Calculated properties

DFT-PBEsol run on PbHfO3 in P4mm, uniaxial strain ε = +1.6% along [001] finished: volume = 14.1 Å³ per atom [lab value: unstrained PbHfO3 (Pbam): volume = 14.12 Å³/atom (diffraction)]